Within WC, tetragonal Eu4Sb2O (I4/mmm) is found to have a density of states within about 0.2 eV of the Fermi level of 0.933 states/eV per atom, a spin polarisation near the Fermi level of 98.42 % and a largest spin moment on one atom of 6.763 μB.
Within MS-PBEl, trigonal NbVInC (P-3m1) is found to have a density of states within about 0.2 eV of the Fermi level of 0.594 states/eV per atom.
Within rev-vdW-DF2, Cd3Sn2Te5 (C2/m) is found to have a density of states within about 0.2 eV of the Fermi level of 0.223 states/eV per atom.
tetragonal Ca2La4Sn2AsN (I4/mmm) was studied in DFT-PBEsol, where its density of states within about 0.2 eV of the Fermi level equals 0.613 states/eV per atom.
Within DFT-r2SCAN, orthorhombic V5Ru (Cmmm) is found to have a density of states within about 0.2 eV of the Fermi level of 0.969 states/eV per atom.
Within HSEsol, tetragonal Zr3RuZn2 (P4/mmm) is found to have a density of states within about 0.2 eV of the Fermi level of 0.206 states/eV per atom.
moncheite (PtTe2) was studied in vdW-DF-C09, where its density of states within about 0.2 eV of the Fermi level equals 0.460 states/eV per atom.
Within DFT-r2SCAN, Ti2Cu3 (C2/m) (on the lattice of Ti2Pd3) is found to have a density of states within about 0.2 eV of the Fermi level of 1.082 states/eV per atom.
orthorhombic VRuRhPt (Pmmm) was studied in optB88-vdW, where its density of states within about 0.2 eV of the Fermi level equals 0.632 states/eV per atom and its mean Fermi velocity equals 4.556 10⁵ m/s.
Within DFT-HSE06, hexagonal TaTi2C (P63/mmc) (keeping the TaMo2C lattice) is found to have a density of states within about 0.2 eV of the Fermi level of 0.609 states/eV per atom.
orthorhombic ScZr3 (Pmm2) (keeping the YZr3 lattice) was studied in rev-vdW-DF2 (remark: doubtful: the average over energy may be far from the value at the Fermi level itself, and can even change the other way), where its density of states within about 0.2 eV of the Fermi level equals 1.005 states/eV per atom and its mean Fermi velocity equals 2.359 10⁵ m/s.
Within DFT-PBEsol, orthorhombic MgHfZnGa (Pmmm) (biaxially strained by +0.75% in the (010) plane) is found to have a density of states within about 0.2 eV of the Fermi level of 0.338 states/eV per atom, a mean Fermi velocity of 6.270 10⁵ m/s, an energy relative to the unstrained cell of 1.091 meV/atom and a mean in-plane stress, positive in tension of 1.350 GPa.
Within DFT-r2SCAN, cubic Re3Ga (Fm-3m) (keeping the Mn3Ga lattice) is found to have a density of states within about 0.2 eV of the Fermi level of 0.840 states/eV per atom.
monoclinic Zr5Mo (C2/m) (biaxially strained by +1.2% in the (001) plane) was studied in WC, where its density of states within about 0.2 eV of the Fermi level equals 1.363 states/eV per atom.
orthorhombic Sr2AgGa (Amm2) was studied in DFT-r2SCAN, where its density of states within about 0.2 eV of the Fermi level equals 0.776 states/eV per atom, its mean Fermi velocity equals 4.172 10⁵ m/s, its Drude plasma energy (mean over directions) equals 3.942 eV and its resistivity times mean free path, ρλ (mean over directions) equals 16.31 10⁻¹⁶ Ω m².
monoclinic Ta2Mo (C2/m) was studied in LDA (VWN), where its density of states within about 0.2 eV of the Fermi level equals 0.943 states/eV per atom and its mean Fermi velocity equals 4.824 10⁵ m/s.
Within DFT (LDA), tetragonal CoIr5 (P4/mmm) is found to have a density of states within about 0.2 eV of the Fermi level of 1.079 states/eV per atom, a spin polarisation near the Fermi level of -7.49 % and a largest spin moment on one atom of 1.154 μB.
hexagonal CrCo2 (P63/mmc) was studied in DFT-r2SCAN, where its density of states within about 0.2 eV of the Fermi level equals 1.016 states/eV per atom, its shear modulus (Hill average) equals 135.6 GPa, its Young's modulus (Hill average) equals 349.5 GPa, its elastic constant C11 equals 474.6 GPa, its elastic constant C12 equals 219.0 GPa and its elastic constant C13 equals 137.8 GPa.
MnSi4 (Im-3m) (on the lattice of MnGe4) was studied in OFR2, where its density of states within about 0.2 eV of the Fermi level equals 0.557 states/eV per atom, its spin polarisation near the Fermi level equals 20.42 % and its largest spin moment on one atom equals 2.543 μB.
Within DFT-PBEsol, orthorhombic MgCdInBi (Pmmm) is found to have a density of states within about 0.2 eV of the Fermi level of 0.412 states/eV per atom and a mean Fermi velocity of 9.388 10⁵ m/s.
Within DFT-HSE06, orthorhombic SrCuZn2Sn (Imm2) (keeping the SrAuZn2Sn lattice) is found to have a density of states within about 0.2 eV of the Fermi level of 0.415 states/eV per atom.
Hf2MoCu (P4/mmm) (on the lattice of Hf2MoPt) was studied in DFT-HSE06, where its density of states within about 0.2 eV of the Fermi level equals 0.710 states/eV per atom and its mean Fermi velocity equals 4.762 10⁵ m/s.
Within DFT-HSE06, Sc4SbTe4 (C2/m) is found to have a density of states within about 0.2 eV of the Fermi level of 0.274 states/eV per atom.
Within DFT-PBEsol, orthorhombic GdPdZn2Al (Imm2) is found to have a density of states within about 0.2 eV of the Fermi level of 0.597 states/eV per atom, a spin polarisation near the Fermi level of -7.93 %, a shear modulus (Hill average) of 22.31 GPa, a Young's modulus (Hill average) of 61.98 GPa, a largest spin moment on one atom of 6.959 μB and a Poisson's ratio (Hill average) of 0.389.
tetragonal SrAlAgSn2 (I-4m2) was studied in PBEsol+D3(BJ), where its density of states within about 0.2 eV of the Fermi level equals 0.503 states/eV per atom.
Within DFT-HSE06, CuAl2-type Fe2B (pressurized to 4 GPa) is found to have a density of states within about 0.2 eV of the Fermi level of 0.246 states/eV per atom, a spin polarisation near the Fermi level of 0.13 % and a largest spin moment on one atom of 2.811 μB. As measured, Fe2B (tetragonal CuAl2-type, I4/mcm) at ambient pressure has an ordered moment of 1.9 μB (for Fe).
hexagonal RuZn2Ge (P63/mmc) was studied in OFR2, where its density of states within about 0.2 eV of the Fermi level equals 0.494 states/eV per atom.
Within optB86b-vdW, monoclinic CoAlSi (P21/m) is found to have a density of states within about 0.2 eV of the Fermi level of 0.496 states/eV per atom.
cubic MnRuPdAl (F-43m) (keeping the MnRuNiAl lattice) was studied in mBEEF, where its density of states within about 0.2 eV of the Fermi level equals 0.491 states/eV per atom, its mean Fermi velocity equals 2.485 10⁵ m/s, its spin polarisation near the Fermi level equals 83.01 % and its largest spin moment on one atom equals 3.656 μB.
Within DFT-r2SCAN, RhPt2NiAl4 (Cmmm) is found to have a density of states within about 0.2 eV of the Fermi level of 0.389 states/eV per atom.
Within r²SCAN-L, tetragonal LaRh2B2C (I4/mmm) (keeping the LaRh2B2N lattice) is found to have a density of states within about 0.2 eV of the Fermi level of 0.360 states/eV per atom.
Within DFT-PBEsol, tetragonal ZrMo2NbN4 (P4/mmm) is found to have a density of states within about 0.2 eV of the Fermi level of 0.633 states/eV per atom, a shear modulus (Hill average) of 88.25 GPa, a Young's modulus (Hill average) of 242.7 GPa, an elastic constant C11 of 465.7 GPa, an elastic constant C12 of 365.5 GPa and an elastic constant C13 of 140.3 GPa.